First-principles data

Within r²SCAN, In4Sn [#12] (+1.5% biaxial strain in the (001) plane, other dimensions held) is found to have an average nearest-neighbour interatomic distance of 3.273 Å and a shortest In nearest-neighbour distance of 3.262 Å. Al2CoRh3Ni2 [#69] was studied in PET-OMat-S (machine-learned potential), where its elastic Debye temperature θD equals 407.3 K. Within rev-vdW-DF2, ordered GeSe0.5Te0.5 [#160] (+2% biaxial strain in the (0001) plane) is found to have an εzz (z normal to the (0001) plane) of -1.899 %. Within rev-vdW-DF2, hexagonal close-packed ruthenium (+2% uniaxial strain along [1-100]) is found to have a cell volume per atom of 14 Å³/atom. In the lab, unstrained Ru (P63/mmc) shows a volume of 13.57 Å³/atom (diffraction). Within LDA, MgSnZn2Te4 [I-4] is found to have a formation enthalpy of -0.3 eV atom⁻¹. Zr3Ta3SiAs2 [#189] was studied in SevenNet-0 (machine-learned potential), where its cell volume per atom equals 18 Å³/atom. Within AM05, LaO2 [C2/m] (remark: doubtful: it includes the strain energy of another functional's geometry) is found to have a ΔE (vs. Immm phase) of -65.42 meV/atom. Within PBEsol+D3(BJ), CaCuTeF [#129] is found to have a formation enthalpy of -1.9 eV atom⁻¹. Hf2TiSe3Te3 [#156] (at 1 GPa) was studied in r²SCAN+D3(BJ), where its dilatation ΔV/V equals -3.146 %. Within HSE06+BSE, tellurium dioxide (TeO2) [#43] (-1% uniaxial strain along [010]) (remark: doubtful: the k-points may have missed a band edge, or a crossing of bands) is found to have an Eb^exc of the direct-exciton ground state of 0.698 eV. Within LDA (VWN), LiCuH [P4/mmm] (on the lattice of LiPdH) is found to have a calculated band gap of 0.0 eV. Within HSE06, ScIn4N5 [I4/m] (remark: without LO-TO splitting) is found to have a maximum zone-center phonon frequency (no LO-TO splitting) of 531 cm⁻¹.